Computed values

When Si2GeSn in Pmma (-0.8% uniaxial deformation along [100]) is calculated with GFN1-xTB (tight binding), the average volume per atom is 24.8 Å³ per atom.
We ran DFT (LDA) on Ni3Al in Fm-3m (at 6 GPa) and found that its average volume per atom is 10.3 Å³ per atom.
When SbAlN2 in Cm is calculated with DFT-PBEsol, the average volume per atom is 15.0 Å³ per atom.
We ran DFT-PBEsol on Heusler MnCo2Sb and found that its average volume per atom is 13.0 Å³ per atom.
When Pt2Si in P63/mmc (at 8 GPa) is calculated with DFT-PBEsol, the average volume per atom is 14.0 Å³ per atom. Experimentally, Pt2Si (I4/mmm) at ambient pressure has a volume of 15.49 Å³/atom (diffraction).
When rutile WO2 in P42/mnm is calculated with DFT-PBEsol, the average volume per atom is 10.9 Å³ per atom. Experiment gives WO2 (P21/c) a volume of 11.09 Å³/atom (diffraction).
When PtAg2Au3 in P4mm is calculated with DFT (LDA), the average volume per atom is 16.1 Å³ per atom.
When In4Te2SeS in P3m1 (P3m1 order with 25% unlike pairs) is calculated with PET-OMAD-S+D3(BJ) (machine-learned potential), the average volume per atom is 29.2 Å³ per atom.
We ran DFT-PBEsol on LiPt2Sn in Fm-3m and found that its average volume per atom is 15.4 Å³ per atom.
When Mg2CrMoO8 in Amm2 (-1.5% uniaxial strain along [100]) is calculated with DFT-PBEsol, the average volume per atom is 12.5 Å³ per atom.
We ran rev-vdW-DF2 on AlBN2 in P-6m2 and found that its average volume per atom is 13.3 Å³ per atom.
We ran WC on TaNb in Cmmm and found that its average volume per atom is 17.7 Å³ per atom.
We ran RPBE+D3 on InGaSeTe in R3m ((0001) plane strained biaxially by +1.2%) and found that its average volume per atom is 31.2 Å³ per atom.
We ran DFT-PBEsol on LaTiAl4 in P6/mmm (+3% uniaxial strain along [11-20]) and found that its average volume per atom is 19.9 Å³ per atom.
When Na6S5O in P3 is calculated with MACE-MPA-0 (machine-learned potential), the average volume per atom is 22.7 Å³ per atom.
When TaNbC2 in P-6 is calculated with CHGNet 0.3.0 (machine-learned potential), the average volume per atom is 12.3 Å³ per atom.
When Au2CuSn3 in R-3c is calculated with PET-MAD-S 1.6 (machine-learned potential), the average volume per atom is 21.6 Å³ per atom.
We ran MACE-MPA-0 (machine-learned potential) on Ni3Cu3Sn2 in Pm and found that its average volume per atom is 13.6 Å³ per atom.
When vacancy-ordered double perovskite Cs2PtCl6 in Fm-3m is calculated with DFT-PBE, the average volume per atom is 30.1 Å³ per atom. Measurements on Cs2PtCl6 (Fm-3m) find a volume of 29.35 Å³/atom (diffraction).
When WS3 in Pm-3m is calculated with AM05, the average volume per atom is 24.9 Å³ per atom.
When Ti2CuAl in Cmmm (+2.4% uniaxial deformation along [100]) is calculated with EAM (force field), the average volume per atom is 16.1 Å³ per atom.
When BaPbZr2O6 in P4/mmm is calculated with DFT-PBEsol, the average volume per atom is 14.4 Å³ per atom.
We ran PET-OMat-S (machine-learned potential) on NaNCO in R3m and found that its average volume per atom is 14.8 Å³ per atom. In the lab, it shows a volume of 13.93 Å³/atom (diffraction).
We ran PET-OMAD-S (machine-learned potential) on 3C-SiC ((110) plane strained biaxially by +1.5%) and found that its average volume per atom is 10.6 Å³ per atom. Experimentally, unstrained SiC (F-43m) has a volume of 10.35 Å³/atom (diffraction).